Computed values

trigonal InGaAlP3 (No. 156), +1% biaxial strain in the (0001) plane; PBEsol (remark: without LO-TO splitting); top zone-centre optical mode 432 cm^-1
monoclinic NaTl4Br3I2 (No. 12); PBEsol (remark: without LO-TO splitting); top zone-centre optical mode 179 cm^-1
rhombohedral PdPt2Te3Se3 (No. 146); r²SCAN+rVV10 (remark: without LO-TO splitting); top zone-centre optical mode 201 cm^-1
epsilon-FeSi-type nickel monosilicide, +2.4% uniaxial strain along [111], other dimensions held; PET-OMat-S (machine-learned potential) (remark: without LO-TO splitting); top zone-centre optical mode 355 cm^-1 [measured: NiSi (Pnma): highest zone-centre phonon 398 cm⁻¹ (film, Raman scattering at room temperature)]
InGaTe3 (Cmc21), +4.5% uniaxial strain along [100], other dimensions held; rVV10 (remark: without LO-TO splitting); top zone-centre optical mode 206 cm^-1
Ca2Pd3In (R-3m); r²SCAN (remark: without LO-TO splitting); top zone-centre optical mode 236 cm^-1
cubic V7Cu (No. 229); MACE-MPA-0 (machine-learned potential) (remark: without LO-TO splitting); top zone-centre optical mode 249 cm^-1
monoclinic Pb2CdO2I2 (No. 12); LDA (remark: without LO-TO splitting); top zone-centre optical mode 433 cm^-1
RbKLiTiOF5 (Imm2); SevenNet-l3i5 (machine-learned potential) (remark: without LO-TO splitting); top zone-centre optical mode 865 cm^-1
trigonal palladium ditelluride (PdTe2) (No. 164); BEEF-vdW (remark: without LO-TO splitting); top zone-centre optical mode 166 cm^-1
tetragonal zinc tin antimonide (ZnSnSb2) (No. 122), +1.5% biaxial strain in the (110) plane, other dimensions held; PBEsol (remark: without LO-TO splitting); top zone-centre optical mode 193 cm^-1
orthorhombic Ag4Zn2InGa (No. 65); HSE06 (remark: without LO-TO splitting); top zone-centre optical mode 163 cm^-1
Ta4FeCo (I422), +4.5% shear strain between [110] and [001]; PBEsol (remark: without LO-TO splitting); top zone-centre optical mode 313 cm^-1
orthorhombic YGaAl2N4 (No. 25), +1.2% uniaxial strain along [010]; PBEsol (remark: without LO-TO splitting); top zone-centre optical mode 701 cm^-1
monoclinic W3SiGe5 (No. 5), +1.8% shear strain between [001] and [010]; r²SCAN (remark: without LO-TO splitting); top zone-centre optical mode 354 cm^-1
cubic LiCu3 (No. 221); r²SCAN (remark: without LO-TO splitting); top zone-centre optical mode 430 cm^-1